YNiCuSi$_2$(100) surface [I$\bar{4}$m2], 7.9 Å thick by LDA -> work function 4.37 eV
Sn7Ge9 [P1], neutral Ge-on-Sn antisite (site 4 of 7), 32-atom cell, Sn-rich by GGA-PBEsol -> E$_{form}$ -0.16 eV
IrCu3 [R-3m] by r²SCAN -> calculated E$_{gap}$ 0.00 eV
LaIrAs$_2$(11$\bar{2}$0) surface [R$\bar{3}$m], 8.1 Å thick by GGA-PBEsol -> work function 3.88 eV
PtPb$_2$(100) surface [I4/mcm], 7.0 Å thick by SOGGA (remark: doubtful) -> density of states N(E) averaged over approximately E$_F$ ± 0.2 eV 0.399 states/eV per atom
Ti$_2$RhSi$_2$(001) surface [C2/m], 7.9 Å thick by r²SCAN -> work function 3.91 eV
Ca$_4$RhAg$_3$ [R$\bar{3}$m] by LDA (remark: doubtful: it includes the strain energy of another functional's geometry) -> E$_f$ -0.32 eV per atom
Ta$_2$CrSe$_4$Te$_2$ [P3m1] by GGA-PBEsol (remark: not the ground state; doubtful) -> density of states N(E) averaged over approximately E$_F$ ± 0.4 eV 0.642 states/eV per atom
Ta$_4$SnC$_2$As [P$\bar{6}$m2] by PET-MAD-S 1.6 (machine-learned potential) -> VRH shear modulus G 79.02 GPa, Hill-averaged Young's modulus 205.1 GPa, elastic modulus C$_{11}$ 259.4 GPa, elastic modulus C$_{12}$ 95.10 GPa, elastic modulus C$_{13}$ 140.1 GPa, elastic modulus C$_{33}$ 259.9 GPa
In3Ga3PAs5 [Cm], Al substituting for Ga (site 2 of 3), 1 in 9 by SevenNet-0 (machine-learned potential) -> substitutional energy -0.36 eV
LaBiIn$_2$O$_6$ [Pmn2$_1$] by HSE06@PBE -> calculated E$_{gap}$ 3.96 eV
Li$_2$RaSnSe$_4$(100) surface [I$\bar{4}$2m], 7.1 Å thick by HSE -> E$_{surf}$ 0.31 J/m²
BaIr$_2$As$_2$(100) surface [I4/mmm], 8.1 Å thick by GGA-PBEsol -> E$_{surf}$ 0.95 J/m²
ScPdP [P31m], Ag dopant on a Pd site ($\mathrm{Ag_{Pd}}$), site fraction 1/9 by rMS-RPBEl (remark: doubtful: it includes the strain energy of another functional's geometry) -> substitutional energy 1.44 eV
NaGeP [R3m], neutral missing P atom ($\mathrm{v_{P}}$), 48 atoms per supercell, pure elements as reference by GGA-PBEsol -> E$_{form}$ 2.15 eV
La4YSc3O12 [P-1] by r²SCAN (remark: doubtful: it includes the strain energy of another functional's geometry) -> ΔE$_{mix}$ vs. Pnma LaScO$_3$ and Pnma LaYO$_3$ 12.14 meV/atom
Hf$_2$AlN [R$\bar{3}$m] by TM -> density of states N(E) averaged over approximately E$_F$ ± 0.4 eV 0.352 states/eV per atom
kesterite CZGS, Ag dopant on a Cu site ($\mathrm{Ag_{Cu}}$) (site 1 of 2), site fraction 1/8 by GAM -> calculated widest gap in the density of states around E$_F$ 1.046 eV, calculated E$_{LUMO}$ − E$_{HOMO}$ 1.046 eV [lab value: undoped Cu2ZnGeS4 (I-4): band gap = 2.25 eV (single crystal, spectroscopic ellipsometry at room temperature)]
MgScPd$_4$Ga$_2$ [P4/mmm] by r²SCAN -> density of states N(E) averaged over approximately E$_F$ ± 0.4 eV 0.441 states/eV per atom
NiAs-type titanium(II) selenide, Na dopant on a Ti site ($\mathrm{Na_{Ti}}$), site fraction 1/18 by HSE -> density of states N(E) averaged over approximately E$_F$ ± 0.4 eV 0.540 states/eV per atom
ZnTe [F-43m], Rh substituting for Zn, 1 in 16 by r2SCAN+rVV10 -> net spin magnetisation per cell 3 μB, largest atomic spin magnetic moment 1.526 μB
LaPtNiAl [R3m], neutral Ni on the Al site ($\mathrm{Ni_{Al}}$), 32 atoms per supercell, pure elements as reference by GGA-PBEsol -> E$_{form}$ 1.09 eV
Cu$_2$ZnIn$_2$SeS$_4$ [Cm] by SG4 (remark: doubtful: it includes the strain energy of another functional's geometry) -> ΔE$_{mix}$ vs. Cm Cu$_2$ZnIn$_2$Se$_5$ and Cm Cu$_2$ZnIn$_2$S$_5$ 5.657 meV/atom
Ru$_5$Pt(11$\bar{2}$0) surface [P$\bar{6}$m2], 4.1 Å thick by r²SCAN -> work function 4.62 eV